First-principles data

Si1 Sn1 (F4̄3m, No. 216) by PBEsol -> computed E_g^dir 0.623 eV
MgS (F-43m) by PBE0 -> computed E_g^dir 5.244 eV
lead zirconium titanium oxide (Pb₃ZrTi₂O₉) (Cmm2, No. 35), strained +2.25% in shear between [010] and [100] by HSEsol -> computed E_g^dir 4.189 eV
Ge1 O4 Si1 (P6₃mc, No. 186) by HSE06@PBE -> computed E_g^dir 6.206 eV
hieratite (K₂SiF₆), uniaxial strain ∥ [111]: +3% by LDA -> computed E_g^dir 7.723 eV; vs measured: unstrained K2SiF6 (Fm-3m): optical gap = 9.6 eV (powder, 7.3 K, exciton peak in synchrotron VUV luminescence excitation spectrum)
As4S3Se3, sheet, +2% biaxial strain in its plane by GLLB-SC -> computed E_g^dir 1.671 eV
TlCl (Pm-3m) by B3PW91 -> computed E_g^dir 2.979 eV; vs measured: smallest direct gap = 3.41 eV (CsCl structure, 4.2 K, X6+ to X6-)
beta-quartz SiO₂ by LDA -> computed E_g^dir 5.599 eV; vs measured: SiO2 (P42/mnm): optical gap = 8.75 eV (single crystal, 290 K, optical absorption threshold)
sodium tantalum niobium oxide (Na₂TaNbO₆) (Fm3̄m, No. 225) by HSE06@PBE -> computed E_g^dir 3.798 eV
Se7 Te1 W4 (Pm, No. 6) by HSE06@PBE -> computed E_g^dir 1.557 eV
SiGe (P-6m2), -0.5% biaxial strain in the (10-10) plane by GLLB-SC -> computed E_g^dir 0.841 eV
Hf1 La1 Na1 O6 Ti1 (F4̄3m, No. 216) by rSCAN -> computed E_g^dir 2.883 eV
yttrium niobium oxide (YNbO₄) (Cmmm, No. 65), at p = 2.5 GPa by GW (G0W0@PBE) -> computed E_g^dir 3.686 eV; vs measured: YNbO4 (C2/c) at ambient pressure: optical gap = 4.3 eV (luminescence excitation spectrum)
Bi1 Sb1 Sn1 Te4, freestanding sheet, +1% in-plane uniaxial strain perpendicular to the shortest lattice vector by HSE06@PBE -> computed E_g^dir 1.034 eV
ZnSiN2 (R3m) by GW (G0W0@PBE) -> computed E_g^dir 1.778 eV
CuAu-I-type Ga₂SbAs by PBE0 -> computed E_g^dir 1.150 eV; vs measured: GaAs0.5Sb0.5 (alloy, F-43m): band gap = 0.81 eV
β-Mg₂P₂O₇ by PBE0@PBE -> computed E_g^dir 8.441 eV
Ge1 Hf1 O3 (Amm2, No. 38), at p = 3 GPa by PBE -> computed E_g^dir 3.035 eV
Cl3 Cs2 Ge1 I3 (R3m, No. 160) by PBE -> computed E_g^dir 0.467 eV
cubic BAs by PBE0@PBE -> computed E_g^dir 4.724 eV; vs measured: smallest direct gap = 4.12 eV (zinc blende, 300 K, spectroscopic ellipsometry)
Pb3 S1 Se2 (Immm, No. 71) by LDA (VWN) -> computed E_g^dir 0.326 eV
hafnium zirconium titanium oxide (Hf₂ZrTiO₈) (Pm, No. 6), uniaxial strain ∥ [001]: -3.6% by HSE06 -> computed E_g^dir 4.659 eV
O (P3221) by r²SCAN+D3(BJ) (remark: doubtful) -> computed E_g^dir 4.255 eV
Pb4 S1 Se1 Te2 (R3m, No. 160), biaxial ε_∥ = +3%, (0001) plane by HSE06 (remark: doubtful: the step to a band edge, which was taken from another method's bands, may not hold here) -> computed E_g^dir 0.827 eV
calcium zirconium hafnium oxide (Ca₃ZrHf₂O₉) (P4/mmm, No. 123) by HSE06 -> computed E_g^dir 5.520 eV
hafnium titanium zirconium oxide (HfTiZr₂O₈) (I4̄2m, No. 121) by TASK -> computed E_g^dir 4.438 eV
Cs2 F1 H1 (R3̄m, No. 166), uniaxial strain ∥ [0001]: -1.2% by HSE06@PBE -> computed E_g^dir 4.487 eV
barium lead tin oxide (BaPbSn₂O₆) (P4/mmm, No. 123) by PBE0@PBE -> computed E_g^dir 4.663 eV
zinc tin oxide (ZnSnO₃) (R32, No. 155), at p = 10 GPa by PBE0@PBE -> computed E_g^dir 4.120 eV; vs measured: ZnSnO3 (R-3) at ambient pressure: band gap = 3.7 eV (powder, optical absorption)
gallium oxide (Ga₂O₃) (R3̄, No. 148), uniaxial strain ∥ [0001]: -1.2% by PBE0@PBE -> computed E_g^dir 5.329 eV; vs measured: unstrained Ga2O3 (β, C2/m): smallest direct gap = 4.9 eV (ARPES)
monoclinic Ag₂CO₃, biaxial ε_∥ = +1.5%, (100) plane by HSE06@PBE -> computed E_g^dir 2.580 eV
Ag3CuCl2Br2 (R-3m), at 2 GPa by PBE (remark: doubtful: the gap is so narrow that the bands may be crossed or inverted) -> computed E_g^dir 0.094 eV